## orthorhombic In2Al2AsSb3 (space group Pmm2), Mg-for-In substitution (next to 2 As and 2 Sb), 1 out of 8
DFT (r2SCAN) results
remark: doubtful: it includes the strain energy of another functional's geometry
substitution energy E_sub: 0.06 eV

## rhombohedral lead metagermanate (space group R3c), neutral vacancy on the Ge sublattice, 30-atom supercell, referenced to the pure elements
PET-OMat-S (machine-learned potential) results
defect formation enthalpy ΔHf: 4.71 eV

## monoclinic In2ScAlO6 (indium scandium aluminum oxide) (space group Cm)
DFT-PBE results
remark: doubtful: the cell and its end members may not have kept one structure
excess enthalpy over a mechanical mixture of C2/m InScO3 and C2/m InAlO3: 32.16 meV atom⁻¹

## hexagonal Mo2Ni3P (molybdenum nickel phosphide) (space group P63/mmc)
DFT-PBEsol results
cell volume per atom: 11.7 Å^3/atom

## (10-10) rhombohedral Ti-Nb-Bi compound Ti3Nb3Bi2 surface (space group R32), 6.5 Å thick layer
SevenNet-0 (machine-learned potential) results
surface formation energy: 1.39 J m-2

## InGaAsSb (space group Pmm2), (010) surface, 11.0 Å film
SevenNet-l3i5+D3(BJ) (machine-learned potential) results
surface formation energy: 0.61 J m-2

## monoclinic GeSi5 (space group C2/m), Sb-for-Si substitution (site 2 of 5), 1 out of 30
DFT-PBEsol results
theoretical widest band gap in the vicinity of the Fermi level: 0.206 eV
theoretical energy of the lowest unoccupied state relative to the highest occupied state: 0.000 eV

## rhombohedral tungsten carbide (space group R3m), neutral C self-interstitial, 28-atom supercell
DFT (LDA) results
near-Fermi-level density of states (DOS, window half-width ≈ 0.4 eV): 0.305 states/eV per atom

## Hf3Zr2N5 (space group Immm)
PET-OMAD-S (machine-learned potential) results
frequency of the lowest Γ-point optical mode (negative values denote imaginary frequencies): 106.0 cm-1

## ordered Hf0.5Zr0.5S3, 2D form
HSE03 results
E_vac − E_CBM: 4.66 eV

## monoclinic SnGeSb4Te8 (space group P2/m)
DFT (LDA) results
theoretical bandgap energy: 0.18 eV

## (11-20) rhombohedral ordered InAs0.8Sb0.2 surface (space group R3m), 6.6 Å thick layer
PET-OMAD-S+D3(BJ) (machine-learned potential) results
surface formation energy: 0.74 J m-2

## tetragonal ordered Ga0.5Al0.5P (space group P-4m2), neutral P self-interstitial, 32-atom supercell
DFT (r2SCAN) results
maximum local spin moment: 0.132 μ_B

## (100) monoclinic In2Al2S5O surface (space group C2), 13.6 Å thick layer
DFT-PBEsol results
nearest-neighbor distance averaged over all atoms: 2.216 Å
slab thickness between the outermost nuclei: 12.21 Å
shortest interatomic distance d_min: 1.898 Å

## (11-20) hexagonal cobalt(II) selenide surface (space group P63/mmc), 3.5 Å thick layer
DFT-PBE results
theoretical bandgap energy: 0.00 eV

## tetragonal Ba2CaPbGe4O12 (space group I4/mmm)
MACE-MPA-0 (machine-learned potential) results
cell volume per atom: 12.0 Å^3/atom

## tetragonal LaPd2Ge2 (lanthanum palladium germanide) (space group I4/mmm), (100) facet, 6.5 Å thick layer
DFT (r2SCAN) results
theoretical bandgap energy: 0.00 eV
measured: bulk LaPd2Ge2 (I4/mmm): band gap 0 eV (a metal, no gap)

## BaMn2P2 (barium manganese phosphide), thin film exposing the (101) face, t ≈ 11 Å, outermost P atoms replaced with Sb
DFT-PBEsol results
vacuum work function: 4.32 eV

## (11-20) 2H delafossite copper indium oxide surface, 5.0 Å thick layer
MACE-MPA-0+D3(BJ) (machine-learned potential) results
surface formation energy: 1.15 J m-2

## tetragonal copper indium telluride (space group I-42d)
CHGNet 0.3.0 (machine-learned potential) results
incompressibility: 41 GPa
measured: bulk modulus 36 GPa (chalcopyrite)

## (11-20) rhombohedral GeSb2Se4 surface (space group R-3m), 5.8 Å thick layer
vdW-DF-C09 results
remark: doubtful: it includes the strain energy of another functional's geometry
surface formation energy: 0.37 J m-2

## germanium
DFT (LDA) results
cell volume per atom: 22.3 Å^3/atom
measured: volume 22.63 Å³/atom (298 K, diffraction)

## orthorhombic disilicon dinitride oxide (space group Cmc21)
DFT (LDA) results
formation energy: -1.99 eV/atom
measured: formation enthalpy -887.5 kJ/mol (sinoite, 298.15 K)

## Cd3Hg3S5Se (space group P3m1), Ga substituting for Hg (site 2 of 3), 1 in 9
DFT-PBEsol results
lattice constant a: 4.180 Å
c lattice constant: 20.29 Å
average distance from the dopant site to its 4 nearest neighbors: 2.330 Å
relative change in volume per atom: -0.647 %

## hexagonal Pt2Si3 (platinum silicide) (space group P63/mmc), (0001) facet, 12.1 Å thick layer
revPBE+SOC results
near-Fermi-level density of states (DOS, window half-width ≈ 0.2 eV): 0.311 states/eV per atom

## (001) magnesium oxide surface, 17.0 Å thick layer
PW91 results
remark: doubtful: it includes the strain energy of another functional's geometry
surface formation energy: 0.90 J m-2
measured: surface energy 1.2 J/m² ((001) face, extrapolated to 0 K, cleavage or contact angle)

## SnGeS2Se2 (space group C2/m), sheet, 1 layer
PBEsol+D3(BJ) results
energy of cleavage: 0.54 J m-2

## GaAl2 (space group I4/mmm)
SCAN results
remark: doubtful
average electron speed at the Fermi level: 12.31 10⁵ m/s

## tetragonal Li2MnCoAs2 (lithium manganese cobalt arsenide) (space group P-4m2), (001) facet, 6.2 Å thick layer
DFT-PBE results
remark: doubtful
vacuum work function: 2.94 eV

## (100) tetragonal Ga2AlPAs2 surface (space group I-4m2), 7.9 Å thick layer
PW91 results
valence band maximum below the vacuum level: 5.24 eV

## CdHfO3 (space group Cm), neutral O vacancy (site 3 of 6), 30-atom cell, from the pure elements
DFT-PBEsol results
remark: doubtful: it includes the strain energy of another functional's geometry
defect formation enthalpy ΔHf: 4.56 eV

## orthorhombic WRuO4 (tungsten ruthenium oxide) (space group Cmmm)
DFT-PBEsol results
remark: without LO-TO splitting
highest phonon wavenumber at q = 0 (without LO–TO splitting): 775 cm-1